Computed values

ordered Hg$_{0.5}$Zn$_{0.5}$S (P2, monoclinic) (-2.4% strain applied along the [001] axis) was studied in DFT-PBEsol, where its average electron effective mass equals 0.13 m_0.
LaGdO$_{2}$S (P3m1, trigonal) (+3% strain applied along the [11$\bar{2}$0] axis) was studied in MACE-MPA-0 (machine-learned potential), where its V/N equals 18.9 Å3/atom.
Within SevenNet-0 (machine-learned potential), ordered TaGe$_{0.5}$Si$_{1.5}$ (Amm2, orthorhombic) is found to have a lowest ω$_{opt}$(Γ) (< 0 if imaginary) of 79.09 cm^-1.
Within PBE+D3, ordered InTe$_{0.5}$Se$_{0.5}$ (R3m, rhombohedral) is found to have a V/N of 33.4 Å3/atom.
Within DFT (LDA), Pb$_{2}$TiMnO$_{6}$ (P4/mmm, tetragonal) is found to have an electronic density of states near the Fermi level (within about 0.2 eV) of 0.160 states/eV per atom, a spin polarization near the Fermi level of 83.94 % and a largest atomic spin magnetic moment of 2.546 Bohr magnetons.
Experimentally, Cs2PtC2 (P-3m1) has a volume of 28.71 Å³/atom (diffraction). Within CHGNet 0.3.0 (machine-learned potential), Cs$_{2}$PtC$_{2}$ (P$\bar{3}$m1, trigonal) is found to have a V/N of 31.1 Å3/atom.
Within PET-OMat-S (machine-learned potential), NaGaSe$_{2}$ (I$\bar{4}$2d, tetragonal) is found to have an enthalpy of formation of -0.86 eV/atom.
A 2D form of Bi$_{2}$Se$_{2}$Te (strained +1.6% along both in-plane axes) was studied in DFT-PBEsol, where its energy difference ΔE with respect to the unstrained lattice equals 3.885 meV/atom and its average in-plane stress (tensile positive) equals 1.204 N/m.
Within GFN1-xTB (tight binding), Sn3Si5 (R3m) is found to have an elastic tensor component C$_{44}$ of 22.36 GPa.
ordered In$_{0.25}$Ga$_{0.5}$Al$_{0.25}$Se (P3m1, trigonal) was studied in PBE+D3(BJ), where its theoretical E$_{g}$ (direct) equals 0.865 eV.
Within DFT-PBE, Mg$_{6}$S$_{4}$SeTe (P3m1, trigonal) is found to have an enthalpy of formation of -1.33 eV/atom.
MoW$_{5}$ (Cmmm, orthorhombic) was studied in DFT-PBE, where its electronic density of states near the Fermi level (within about 0.2 eV) equals 0.491 states/eV per atom.
A sheet of Bi2Te2S (+1.2% uniaxial strain along a shortest lattice vector) was studied in PET-OMat-S (machine-learned potential), where its energy difference ΔE with respect to the unstrained lattice equals 0.813 meV/atom and its uniaxial stress as force per unit width (positive for tension) equals 0.658 N/m.
Within DFT-PBEsol, Mg2CdZnO4 (Pm) (+2.25% shear strain between [001] and [010]) (remark: doubtful) is found to have a directional harmonic mean hole mass ⟨1/m$_{h}$*⟩⁻¹ of 0.732 m_0.
Within r2SCAN+rVV10, magnesium hafnate (MgHfO$_{3}$) (R3c, rhombohedral) is found to have an enthalpy of formation of -3.49 eV/atom.
Within DFT (LDA), WNbS4 (P-6m2) (at 1.5 GPa) is found to have a theoretical bandgap energy of 0.00 eV.
Within DFT-PBEsol, Mn$_{3}$Fe$_{5}$ (Cmm2, orthorhombic) (12 GPa) is found to have a unit-cell edge length a of 2.727 Å, a cell parameter along the b axis of 3.853 Å, a unit-cell parameter c of 15.59 Å, a ρ of 9.006 g/cm³, a mean distance to the closest neighbouring atom of 2.355 Å and a shortest Fe nearest-neighbour distance of 2.360 Å.
Within PET-OMat-S (machine-learned potential), ordered MgS$_{0.2}$Se$_{0.6}$Te$_{0.2}$ (Imm2, orthorhombic) is found to have an enthalpy of formation of -1.19 eV/atom.
Within PET-MAD-S 1.6 (machine-learned potential), ordered Zr$_{0.5}$Ti$_{0.5}$Si$_{2}$ (Amm2, orthorhombic) ((001)-plane biaxial strain: +1%, cell clamped out of plane) is found to have an energy difference ΔE with respect to the unstrained lattice of 3.197 meV/atom and a ⟨σ$_{∥}$⟩ (tension positive) of 3.252 GPa.
RuCoSi2 (P21) was studied in DFT-PBE, where its magnetic moment per atom equals 0.17 μB/atom.
Within PET-OMat-S (machine-learned potential), AgPd (P3m1) is found to have a V/N of 16.4 Å3/atom.
MgZn3O4 (R3m) was studied in DFT (LDA), where its V/N equals 11.6 Å3/atom.
As measured, unstrained Gd2O2S (P-3m1) has an optical gap of 4.6 eV (roughly, at an unstated temperature). Within LAK, gadox (Gd$_{2}$O$_{2}$S) (P$\bar{3}$m1, trigonal) (lattice fixed to that of Lu$_{2}$O$_{2}$S) is found to have a theoretical bandgap energy of 3.50 eV.
Within PET-OMat-S (machine-learned potential), InGaAlP$_{3}$ (P3m1, trigonal) is found to have a lowest ω$_{opt}$(Γ) (< 0 if imaginary) of 57.07 cm^-1.
ordered PbGe$_{0.25}$Sn$_{0.75}$ (P2, monoclinic) was studied in DFT (LDA), where its V/N equals 33.5 Å3/atom.
As measured, Cs2NaLaCl6 (Fm-3m) has a formation enthalpy of -2391 kJ/mol (ideal cryolite (elpasolite), cubic, single crystal, 298 K, solution calorimetry with thermochemical cycle). double perovskite cesium sodium lanthanum chloride was studied in RPBE, where its enthalpy of formation equals -2.41 eV/atom.
Within PBEsol+D3(BJ), Al4PAs3 (Pmm2) is found to have an average electron effective mass of 0.29 m_0.
BeLa2Sb2S (P-6m2) was studied in r2SCAN+rVV10, where its directional harmonic mean hole mass ⟨1/m$_{h}$*⟩⁻¹ equals 0.502 m_0.
As measured, unstrained ZrS3 (ZrSe3 type, P21/m) has an optical gap of 2.2 eV (optical absorption). Within hybrid DFT (HSE06), zirconium trisulfide (ZrS$_{3}$) (P2$_{1}$/m, monoclinic) (lattice fixed to that of ZrSe$_{3}$) is found to have a theoretical bandgap energy of 2.16 eV.
Within DFT-PBE, ordered Sn$_{0.5}$Ge$_{0.5}$OS (Cmmm, orthorhombic) (16 GPa) is found to have a V/N of 14.1 Å3/atom.
In the lab, KMgF3 (Pm-3m) shows a static permittivity of 5.39 (single crystal, infrared reflectivity at room temperature). cubic perovskite potassium magnesium trifluoride was studied in r2SCAN+D3(BJ)-ATM, where its static dielectric constant ε$_{0}$ equals 6.0.
Measurements on unstrained CdS (P63mc) find a Poisson's ratio of 0.38 and a transverse speed of sound of 1.79 km/s. Measurements on unstrained CdS (hexagonal, P63mc) find a Debye temperature of 215 K. Measurements on unstrained CdS (wurtzite, P63mc) find a C44 of 15 GPa (300 K) and a longitudinal speed of sound of 4.24 km/s. Within Stillinger-Weber (force field), cadmium(II) sulfide (CdS) (P6$_{3}$mc, hexagonal) (lattice fixed to that of CdSe) is found to have an elastic tensor component C$_{44}$ of 33.65 GPa, a Poisson's ratio (Voigt–Reuss–Hill average) of 0.181, a polycrystalline longitudinal sound velocity of 4.625 km s⁻¹, a polycrystalline shear wave velocity of 2.885 km s⁻¹ and an elastic Debye temperature θ$_{D}$ of 312.9 K.